DFT results

Sn2GeO6 (P21/c) by r2SCAN+rVV10 => calculated minimum direct band gap 1.87 eV
Cu2Ge2MoTe5 (P-1) by r2SCAN+rVV10 => calculated density 6.50 g/cm3, energy relative to competing phases 53 meV per atom, cohesive energy 3.60 eV/atom, density of states at the Fermi level 0.24 per eV per atom
Pb2MnSi2O7Cl (P4bm) by HSE06 => ΔEf -2.1 eV/atom
T2-MgAl2C2 (P-3m1), (01-12) surface by r2SCAN+rVV10 => specific surface energy 1.9 J/m^2
YAlSiTe (P3m1) by HSE06 => calculated minimum direct band gap 1.27 eV, calculated E_gap with SO coupling 0.15 eV
Sc4MgSi2 (C2/m) by r2SCAN => ΔEf -0.5 eV/atom
ScAu2Al (Fm-3m), (331) slab by r2SCAN => work function Φ 4.3 eV
Sc2Co3Ni5 (P3m1) by r2SCAN => calculated density 7.41 g/cm3, energy relative to competing phases 33 meV per atom, cohesive energy 4.82 eV/atom, density of states at the Fermi level 0.81 per eV per atom
Y2NF3 (P42/mcm) by r2SCAN => ΔEf -3.6 eV/atom
Ag3Ga2P3 (P1) by r2SCAN+rVV10 => ΔEf -0.2 eV/atom
SiNBr (P21/c) by rev-vdW-DF2 => net magnetization 0.0 μB/atom
Be3(BO3)(CO3)(OH) (P1) by a learned potential, Reuss's bound at 300 K, on a structure that the potential relaxed and DFT didn't => MLIP-predicted bulk modulus (Reuss average) at 300 K 97.8 GPa
Y2Ge3N4 (P21/c) by r2SCAN => calculated density 5.45 g/cm3, energy relative to competing phases 92 meV per atom, cohesive energy 5.18 eV/atom, density of states at the Fermi level 0.04 per eV per atom
NiMn2O4 (P2/m) by r2SCAN+U => elastic shear modulus 73 GPa, elastic modulus (E) 187 GPa
YNiRuIrPdZn (Cm) by r2SCAN => atomic volume 15 Å^3/atom
TlMnO3 (Pnma) by r2SCAN => incompressibility 179 GPa
GeO2 (P21/c) by HSE06 => calculated minimum direct band gap 3.88 eV, calculated density 6.33 g/cm3, energy relative to competing phases 28 meV per atom [experiment: GeO2 (phase not stated): density = 4.228 g/cm³ (given as specific gravity); GeO2 (rutile, P42/mnm): band gap = 4.68 eV (10 K, optical absorption)]
Na4Li7Cu3SnTe9 (C2221) by HSEsol => ΔEf -0.8 eV/atom
ScSb3S6 (Pbam) by r2SCAN+rVV10 => calculated minimum direct band gap 1.40 eV
Y2PtAs2 (R-3m) by r2SCAN => ΔEf -1.5 eV/atom
CsCl-type TiFe by r2SCAN => elastic shear modulus 117 GPa, elastic modulus (E) 295 GPa
MgNi3P2 (Amm2) by r2SCAN => ΔEf -0.6 eV/atom
BaNi2Cl6 (Fd-3m) by r2SCAN+U => site magnetic moment (max.) 1.65 μB, volume magnetization μ0M 0.00 T, energy gain of the FM state over the most stable alternative spin configuration -24 meV per magnetic atom
Ba3GeSe5 (I4/mcm) by r2SCAN => ΔEf -1.7 eV/atom
Na2B6Se3 (R-3c) by r2SCAN => incompressibility 46 GPa
KNbSe2 (Cm) by r2SCAN+rVV10 => calculated electronic band gap 0.8 eV
PrZrCl7 (P-1) by r2SCAN+rVV10 => ΔEf -2.4 eV/atom
YVO4 (I41/amd) by r2SCAN => incompressibility 139 GPa [experiment: bulk modulus = 138 GPa]
NdMnAsO (P4/nmm) by r2SCAN => ΔEf -2.1 eV/atom
W3O5 (C2/m) by r2SCAN => atomic volume 13 Å^3/atom
AgMg2(PO4)2 (I4cm) by HSE06 => site magnetic moment (max.) 0.54 μB, volume magnetization μ0M 0.00 T, energy gain of the FM state over the most stable alternative spin configuration -59 meV per magnetic atom
NbCo2 (I4/mmm), double counting: fixed, bands: r2scan, kelvin: 600 by r2SCAN+DMFT at 600 K with a fixed double counting, paramagnetic => band gap of the paramagnetic state from DMFT 0.0 eV, maximum persistent local magnetic moment along one axis in the paramagnetic state (DMFT) 0.64 μB, maximum DMFT instantaneous local moment √⟨m_z²⟩ 1.72 μB [experiment: NbCo2 (MgCu2 type, Fd-3m): band gap = 0 eV (a metal, no gap)]